First-principles data

[DFT-PBE] Pt4GeSi3 in Pm, neutral Pt vacancy (site 3 of 4), 32-atom cell, from the pure elements (remark: doubtful: it includes the strain energy of another functional's geometry): energy of formation = 1.21 eV
[Stillinger-Weber (force field)] zinc-blende CdS in F-43m: Voigt–Reuss–Hill shear modulus = 41.66 GPa, polycrystalline Young's modulus (Hill) = 101.8 GPa, elastic stiffness constant C11 = 108.0 GPa, elastic stiffness constant C12 = 37.56 GPa, elastic stiffness constant C44 = 46.59 GPa, ν_VRH = 0.222; vs lab value: CdS (P63mc): Young's modulus = 42 GPa, Poisson's ratio = 0.364 (isotropic average of measured elastic constants); CdS (hexagonal, P63mc): shear modulus = 15 GPa (polycrystal, 293 K)
[DFT-PBEsol] CoNiCu2Al6 in P3m1, trigonal, neutral Al-site vacancy (next to 3 Cu and 3 Ni), 30-atom host supercell: DOS within ~0.4 eV of E_F = 0.305 states/eV per atom
[MS2] 1T-platinum diselenide in P-3m1, trigonal (remark: doubtful: it includes the strain energy of another functional's geometry): formation energy = -0.35 eV atom⁻¹
[DFT-PBE] Cu2Sb-type manganese aluminum germanide, (100) surface plane, film 7.7 angstroms in thickness: DOS within ~0.2 eV of E_F = 0.633 states/eV per atom, electron spin polarization in an energy window around E_F = -11.14 %, highest spin moment of any atom = 2.587 μ_B
[PET-OMat-S (machine-learned potential)] ordered Ta0.25Nb0.75P in Cm, monoclinic: Voigt–Reuss–Hill shear modulus = 110.2 GPa, polycrystalline Young's modulus (Hill) = 277.0 GPa, ν_VRH = 0.256
[DFT-PBEsol] KMnBi in P4/nmm: highest spin moment of any atom = 3.855 μ_B; vs lab value: ordered moment = 4.5 μB (powder, for Mn, 8.5 K, neutron diffraction)
[DFT-r2SCAN] RuO2 in P42/mnm, neutral C interstitial, 24-atom cell: max. displacement of host atoms = 0.418 Å
[r²SCAN+rVV10] ordered AlSe0.625S0.375 in Pm, monoclinic, Ge replacing Al (site 7 of 8), 1 of 16 replaced (remark: doubtful: it includes the strain energy of another functional's geometry): substitution energy = 2.03 eV
[MACE-MPA-0+D3(BJ) (machine-learned potential)] Cd2Zn2SnGeO8 in Pmm2: V/N = 12.5 Å³ per atom
[SevenNet-0 (machine-learned potential)] ZnAl2Se4 in I-4: V/N = 25.0 Å³ per atom; vs lab value: volume = 23.58 Å³/atom (diffraction)
[DFT-PBEsol] IrAl3 in R-3m, (11-20) surface, 7.2 Å film: DOS within ~0.2 eV of E_F = 0.542 states/eV per atom
[MS2] Mg6SiGe2 in Immm (remark: doubtful: it includes the strain energy of another functional's geometry): formation energy = -0.23 eV atom⁻¹
[WC] TiRh in P-6m2, hexagonal: DOS within ~0.2 eV of E_F = 1.459 states/eV per atom, Fermi-surface average of v_F = 2.659 10⁵ m/s
[DFT-PBE] CZTS in I-4, tetragonal, Al replacing Sn, 1 of 4 replaced: substitution energy = -1.54 eV
[DFT-PBE] KMgAs in P63mc, hexagonal, (11-20) surface plane, film 6.7 angstroms in thickness: conduction band minimum below the vacuum level = 2.98 eV